DFT results

Calculations on hexagonal silver monofluoride [P6_3/mmc, No. 194] with HSE06 yield a computed Eg^dir of 2.11 eV. Measurements on AgF (Fm-3m) find a smallest direct gap of 4.63 eV (single crystal, direct transition at zone centre).
Calculations on monoclinic Br2Cl10Cr3Cs4 [Cm, No. 8] with r2SCAN yield a computed Eg^dir of 0.58 eV.
Calculations on trigonal F2Ra2Te [P-3m1, No. 164] with r²SCANh yield a computed Eg^dir of 2.75 eV, a ρ of 6.51 g cm⁻³ and a decomposition energy (negative if stable) of 74 meV per atom.
Calculations on monoclinic Ca2O4Zr [P2_1/c, No. 14] with HSE06 yield a computed Eg^dir of 5.71 eV.
With HSE06, we obtain for tetragonal F5LiPb2 [I4_1/a, No. 88] a computed Eg^dir of 5.62 eV.
With HSE06, we obtain for trigonal AcCs3O8V2 [P-3m1, No. 164] a computed Eg^dir of 5.14 eV.
Calculations on rhombohedral InS2Sc [R-3m, No. 166] with HSE06 yield a computed Eg^dir of 2.12 eV.
Calculations on monoclinic CsO5Ti2Tl [Cm, No. 8] with HSEsol yield a computed Eg^dir of 4.18 eV, a ρ of 5.62 g cm⁻³ and a decomposition energy (negative if stable) of 35 meV per atom.
Calculations on trigonal Rb2Sb2Se6Sn [P-3, No. 147] with HSE06 yield a computed Eg^dir of 1.67 eV.
Calculations on orthorhombic SSiTe [I2_12_12_1, No. 24] with HSE06 yield a computed Eg^dir of 1.95 eV.
Calculations on tetragonal Al3NaP2S2 [P-4m2, No. 115] with r²SCANh yield a computed Eg^dir of 2.98 eV, a ρ of 2.19 g cm⁻³ and a decomposition energy (negative if stable) of 41 meV per atom.
Calculations on tetragonal BiCdIO2 [P4mm, No. 99] with HSE06 yield a computed Eg^dir of 3.08 eV. As measured, BiCdIO2 (alloy, I4/mmm) has a band gap of 2.52 eV (nanostructure, optical absorption edge).
Calculations on KNi2AlO6 [P-31m] with r²SCAN+rVV10 yield a computed Eg^dir of 2.07 eV.
Calculations on hexagonal CsDySe2 [P6_3/mmc, No. 194] with HSE06 (remark: 4f levels left out) yield a computed Eg^dir of 3.36 eV.
Calculations on anti-Ruddlesden-Popper Ca4OSb2 with HSE06 yield a computed Eg^dir of 1.84 eV.
Calculations on monoclinic LiO6RhSi2 [C2/c, No. 15] with HSE06 yield a computed Eg^dir of 3.92 eV.